Within HSE06 hybrid DFT, CoPtF$_{6}$ [R$\bar{3}$, #148] (P = 3 GPa) is found to have a maximum spin magnetic moment on a single atom of 2.732 μ_B.

Within DFT (PBEsol), Si3CSn2 [Imm2] is found to have a D(E) averaged from about 0.4 eV below to about 0.4 eV above E$_{F}$ of 0.252 states/eV per atom and a maximum zone-centre vibrational frequency of the computational cell of 494.1 cm^-1.

Hf2SnZrSe8 [P3m1] was studied in r2SCAN meta-GGA, where its direction-averaged hole mass m$_{h}$ (harmonic mean) equals 0.303 mₑ.

Within HISS+SOC, PoO$_{2}$ [Fm$\bar{3}$m, #225] (under biaxial strain of +3% in the (001) plane) is found to have a calculated electronic band gap of 2.2 eV.

NbTiSi [I4/mmm, #139] was studied in HSE06 hybrid DFT, where its D(E) averaged from about 0.2 eV below to about 0.2 eV above E$_{F}$ equals 0.450 states/eV per atom, its arithmetic mean of the Voigt and Reuss shear moduli equals 96.12 GPa, its isotropic Young's modulus in the Voigt–Reuss–Hill (VRH) scheme equals 244.7 GPa, its stiffness matrix element C11 equals 254.3 GPa, its stiffness matrix element C12 equals 157.1 GPa and its stiffness matrix element C13 equals 107.8 GPa.

Y2HfO5 [Cmcm] was studied in r2SCAN+rVV10 (remark: doubtful: it includes the strain energy of another functional's geometry), where its E$_{f}$ equals -3.9 eV/atom.

Within HSE06 hybrid DFT, AlB2-type CaSi$_{2}$ is found to have a lowest zone-center optical phonon frequency (negative if imaginary) of -87.71 cm^-1.

Measurements on unstrained Al4C3 (R-3m) find a = 3.338, c = 24.989 Å (X-ray diffraction) and a density of 2.99 g/cm³ (theoretical density). rhombohedral Al4C3 [R-3m] (-3% biaxial strain in the (10-10) plane) was studied in r2SCAN meta-GGA, where its a-axis lattice constant equals 3.351 Å, its c-axis lattice parameter equals 24.18 Å, its mass density equals 3.125 g cm⁻³, its average nearest-neighbor distance equals 1.923 Å, its shortest C–X distance (X in the first shell) equals 1.870 Å and its distance from C to its farthest first-shell neighbor equals 2.202 Å.

Within r2SCAN meta-GGA, VMo$_{5}$Ge$_{2}$ [P$\bar{4}$m2, #115] is found to have a ρ(300 K) of 22 micro-ohm cm.

ordered ZnGa$_{0.5}$Al$_{0.5}$ [C2/m, #12] (P = 4 GPa) was studied in DFT (PBEsol), where its calculated electronic band gap equals 0.0 eV.

Within HSE06 hybrid DFT, NiCu$_{2}$Sn$_{2}$ [P$\bar{6}$m2, #187] is found to have an E$_{f}$ of -0.1 eV/atom.

Within DFT (PBEsol), Mg$_{3}$BN$_{3}$ [P4/mmm, #123] (initial symmetry P4/mmm) is found to have a bulk modulus B$_{0}$ of 119 GPa.

Within HSE06+D3(BJ), YBiO$_{2}$I$_{2}$ [P4mm, #99] (under biaxial strain of +2% in the (001) plane) is found to have a calculated direct band gap of 2.956 eV, an E$_{strain}$ of 8.231 meV/atom and a mean biaxial stress (tension positive) of 2.814 GPa.

Within r2SCAN meta-GGA, In$_{2}$AlP$_{3}$ [Imm2, #44] is found to have an a-axis lattice constant of 4.068 Å, a b of 12.21 Å, a c-axis lattice parameter of 5.760 Å, a mass density of 4.058 g cm⁻³ and an average nearest-neighbor distance of 2.430 Å.

LaIr$_{2}$B$_{2}$N [I4/mmm, #139] was studied in PET-OMAD-S (machine-learned potential), where its stiffness matrix element C44 equals 52.90 GPa, its polycrystalline Poisson's ratio ν (Hill average) equals 0.345, its longitudinal sound velocity v$_{l}$ (polycrystalline) equals 4.941 km/s, its v$_{t}$ (polycrystal) equals 2.406 km/s and its θ$_{D}$ from the mean sound velocity equals 345.4 K.

Within DFT (PBEsol), KRbGeAs2 [Ima2] is found to have a direction-averaged hole mass m$_{h}$ (harmonic mean) of 0.877 mₑ, an arithmetic mean of the Voigt and Reuss shear moduli of 9.18 GPa, an isotropic Young's modulus in the Voigt–Reuss–Hill (VRH) scheme of 23.99 GPa, a maximum zone-centre vibrational frequency of the computational cell of 269.8 cm^-1, an alloy formation enthalpy from the Ibam parent compounds Rb$_{2}$GeAs$_{2}$ and K$_{2}$GeAs$_{2}$ of 2.626 meV/atom and a polycrystalline Poisson's ratio ν (Hill average) of 0.306.